Calculated properties

CsKTa2O6 in P4/mmm by r2SCAN+rVV10 -> density 7.94 g/cc, crystal binding energy relative to isolated atoms 6.39 eV per atom
GdTl3 in Pm-3m by r2SCAN -> magnetic moment 0.00 μB per atom
Li2RhF7 in C2/c by r2SCAN -> first-stage gravimetric F2 release capacity 7.6 %
K4MgTe3O12 in Im-3m by r2SCAN -> density 5.01 g/cc, formation energy ΔEcp relative to the most competing phases 47 meV atom⁻¹, crystal binding energy relative to isolated atoms 3.87 eV per atom
ordered Cs0.5Na0.5FeO2 in Pma2 by r2SCAN -> largest site-resolved magnetic moment 3.49 Bohr magnetons, magnetization 0.00 T, lowest energy among non-FM spin configurations, referenced to FM -462 meV per magnetic atom
NaMn2CrO6 in C2/c, ion: Na, by: interstitial by the learned potential PET-OMat (on structures that it relaxed and DFT didn't) -> ML-potential diffusion barrier for interstitial Na 0.11 eV
calcite (CaCO3) by PBE -> calculated smallest valence-to-conduction band separation at the same k-point 5.15 eV
TlWF7 in P3 by r2SCAN, harmonic -> min. optical phonon freq. at Γ (DFT-r2SCAN, neg. if imag.) 8 1/cm, ω_max(Γ) (r2SCAN, no LO-TO splitting) 700 1/cm, softest cell-doubling zone-boundary phonon in r2SCAN (imaginary frequencies given as negative) -26 1/cm, r2SCAN imaginary soft-mode frequency (most negative value, 0 if none) -26 1/cm, ω_max (r2SCAN) 701 1/cm
MoSi2 in Cccm by PBE -> average volume per atom 13.6 Å³/atom [experiment: MoSi2 (I4/mmm): volume 13.42 Å³/atom (diffraction)]
LiVF3 in P-31c by r2SCAN+rVV10 -> magnetic moment 0.00 μB per atom
Li2Mn3Fe2O10 in Cm by r2SCAN+U -> enthalpy of formation -1.85 eV per atom
chalcopyrite ZnGeP2 in I-42d by r2SCANh -> enthalpy of formation -0.30 eV per atom [experiment: formation enthalpy -96.7 kJ/mol]
ScHfCN in R-3m by r2SCAN -> average volume per atom 12.1 Å³/atom
GdOs3B2 in P6/mmm by r2SCAN -> average volume per atom 13.4 Å³/atom
Ba2NBr in R-3m by r2SCAN+rVV10 -> shear modulus 20 GPa, elastic modulus 52 GPa
LaEuAl2O6 in Imm2 by r2SCAN -> bulk elastic modulus 201 GPa
CsCaCl3 in Cmcm by HSE06 -> calculated Eg 6.59 eV
Be7Se2I10 in C222 by r2SCAN -> calculated Eg 3.69 eV
Gd4Mg2Ni2Ag in Cmmm by r2SCAN -> average volume per atom 24.4 Å³/atom
U2Pt2Sn in P42/mnm, ISPIN = 1 by r2SCAN -> enthalpy of formation -0.59 eV per atom
NaMnH3 in Pm-3m by r2SCAN -> enthalpy of formation -0.14 eV per atom
Rb2Pt3Se4 in Fmmm, element: Rb by a learned potential, harmonic, on a structure that the potential relaxed and DFT didn't -> minimum optical mode frequency at Γ from a machine-learning force field (MLFF, imaginary modes negative) 56 1/cm, highest zone-centre mode wavenumber from an ML force field neglecting LO/TO splitting 243 1/cm, MLIP-predicted frequency of the softest cell-doubling mode (negative for an unstable mode) 13 1/cm, MLIP minimum phonon frequency ω_min (negative if imaginary, otherwise 0) 0 1/cm, maximum phonon frequency (machine-learning potential) 243 1/cm, MLIP-predicted mean phonon wavenumber 129 1/cm
LiCaC2N in C2/m by r2SCAN -> density 2.06 g/cc, crystal binding energy relative to isolated atoms 5.17 eV per atom
MoO2F2 in Fmm2 by r2SCAN -> magnetic moment 0.00 μB per atom
BeCN2 in Pna21 by r2SCAN -> density 3.32 g/cc, formation energy ΔEcp relative to the most competing phases 127 meV atom⁻¹, crystal binding energy relative to isolated atoms 5.72 eV per atom
BiI3-type ErI3 by HSE06 (remark: 4f levels left out) -> calculated smallest valence-to-conduction band separation at the same k-point 4.02 eV
tetragonal BiCoO3 in P4mm by PBE -> largest site-resolved magnetic moment 2.40 Bohr magnetons, magnetization 0.00 T, lowest energy among non-FM spin configurations, referenced to FM -267 meV per magnetic atom [experiment: ordered moment 2.93 μB (tetragonal, for Co, 300 K)]
CoF3 in C2/c by HSE06 -> calculated Eg 4.09 eV
Cs3MnBr5 in I4/mcm by PBE -> enthalpy of formation -1.51 eV per atom
Li2ZnSiSe4 in Pc by r2SCAN, averaged at 300 K -> mean hole effective mass mh* 1.17 mₑ
CdAs2Te2 in C2221 by r2SCAN -> magnetic moment 0.00 μB per atom
RhPSe in P213 by r2SCAN -> density 7.15 g/cc, formation energy ΔEcp relative to the most competing phases 15 meV atom⁻¹, crystal binding energy relative to isolated atoms 4.52 eV per atom [experiment: density 7.26 g/cm³ (pyrite type, 298 K, ordered, X-ray density)]